Simulation summary

Compound & Space group & Functional & Result & experiment \\
\hline
orthorhombic La₂TiO₅ & - & r2SCAN & average volume per atom 15.5 Å³/atom & volume = 15.47 Å³/atom (diffraction) \\
monoclinic Bi₂In₃O₈ & Pm, monoclinic & r2SCAN & enthalpy of formation -1.48 eV per atom & - \\